formula	space group	system	functional	computed widest gap near the Fermi level [eV]	computed gap between filled and empty levels [eV]	experiment
wurtzite ZnS	-	Cl replacing S ($\mathrm{Cl_{S}}$), 1 in 18	PBE	1.955	0.000	undoped ZnS (2H, P63mc): band gap 3.91 eV (2 K, gap at Gamma)
M'-YTaO4	P2/c	N substituting for O (4-fold site), 12.5% N	PBE	2.448	0.135	YTaO4 (P2/c): optical gap 5.1 eV (at an unstated temperature, from absorption and luminescence, on a powder)